DFT (PBEsol) predicts that Mg3Sc (Pm-3m, No. 221) has a density of states within about 0.2 eV of the Fermi level of 0.902 states/eV per atom, a mean Fermi velocity of 4.342 10⁵ m/s, a shear modulus (Hill average) of 17.36 GPa, a Young's modulus (Hill average) of 46.17 GPa, an elastic constant C11 of 48.91 GPa and an elastic constant C12 of 43.30 GPa.
DFT-LDA gives Ag2Hg (P6_3/mmc, No. 194) (remark: doubtful: it includes the strain energy of another functional's geometry) an energy relative to the P6/mmm structure of -35.36 meV/atom.
r2SCAN meta-GGA predicts that Sb (Pm-3m, No. 221) (at 2 GPa) has a density of states within about 0.2 eV of the Fermi level of 0.441 states/eV per atom and a mean Fermi velocity of 16.81 10⁵ m/s.
DFT (PBE) predicts that RuTeSe (Pmn21) has a volume of 21.7 Å³/atom.
DFT (PBEsol) gives TaHfSi2 (P2_1/m, No. 11) a volume of 15.8 Å³/atom.
WC gives fcc Ag a volume of 16.9 Å³/atom. Experimentally, it has a volume of 17.06 Å³/atom (diffraction).
DFT (PBEsol) gives HfZrSnS6 (P3m1) a density of states within about 0.2 eV of the Fermi level of 0.386 states/eV per atom.
HSE06 hybrid DFT gives ordered Hg0.25Cd0.75S0.5Se0.5 (P3m1, No. 156) a calculated smallest direct gap of 1.234 eV.
DFT (PBEsol) gives RhCo (Imma, No. 74) a density of states within about 0.4 eV of the Fermi level of 1.473 states/eV per atom, a spin polarisation near the Fermi level of -15.84 %, a largest spin moment on one atom of 1.675 μB and an energy relative to the R-3m order of -4.651 meV/atom.
DFT (PBEsol) gives Sc2Au2O3Se3 (C2) (+0.5% uniaxial strain along [100]) a volume of 17.6 Å³/atom.
r2SCAN meta-GGA predicts that Mg3Al (P63/mmc) has a volume of 20.5 Å³/atom.
DFT (PBE) predicts that TiTa5Ru6 (P2/m, No. 10) has a density of states within about 0.4 eV of the Fermi level of 0.625 states/eV per atom.
DFT (PBEsol) predicts that tetragonal SrZrO3 has a calculated smallest direct gap of 3.659 eV.
PBE+D3(BJ) predicts that alpha-cristobalite GeO2 (+0.8% biaxial strain in the (110) plane) has a calculated band gap of 3.14 eV. In experiments on unstrained GeO2 (rutile, P42/mnm), the band gap is 4.68 eV (10 K, optical absorption).
HSE06@PBE gives ordered WS1.75Se0.25 (P3m1, No. 156) (-1% uniaxial strain along [11-20]) a calculated band gap of 1.33 eV.
PBE+D3(BJ) predicts that W3MoS8 (Imm2) (-1% uniaxial strain along [100]) has a calculated smallest direct gap of 1.490 eV. Experimentally, Mo0.25W0.75S2 (alloy, P63/mmc) has a band gap of 2.27 eV (1 layer, 300 K, scanning tunnelling spectroscopy).
DFT (PBE) gives LiSbS2 (P-3m1, No. 164) a lowest optical phonon at the zone centre (negative if imaginary) of 64.12 cm⁻¹.
DFT (PBE) gives ordered Cd0.5Zn0.5S (P3m1, No. 156) (-0.75% uniaxial strain along [1-100]) a calculated smallest direct gap of 1.292 eV.
DFT (PBEsol) gives L12 TaCo3 (at 5 GPa) a density of 13.09 g/cm³, a mean distance to the nearest neighbour of 2.522 Å and a shortest distance from Co to another atom of 2.522 Å. In experiments on TaCo3 (α, Cu3Au type, Pm-3m) at ambient pressure, the density is 12.25 g/cm³ (X-ray density, metastable phase, X-ray diffraction).
DFT (PBEsol) gives AgHF2 (R-3m, No. 166) (remark: doubtful) a hole mass (harmonic mean over directions) of 5.091 m_e.
PET-OMat-S (machine-learned potential) predicts that WCrB8 (C2/m, No. 12) (+2.4% biaxial strain in the (010) plane) has a volume of 8.4 Å³/atom.
DFT (PBEsol) predicts that ordered Cd0.5Zn0.5Se0.5Te0.5 (P3m1, No. 156) has a volume of 28.1 Å³/atom.
r2SCAN meta-GGA gives Pb4SnSe3Te2 (Cm) (remark: doubtful) a hole mass (harmonic mean over directions) of 0.124 m_e.
r2SCAN meta-GGA gives La2RuBiO6 (Fm-3m) a density of states within about 0.2 eV of the Fermi level of 0.358 states/eV per atom, a spin polarisation near the Fermi level of -99.53 % and a largest spin moment on one atom of 0.893 μB.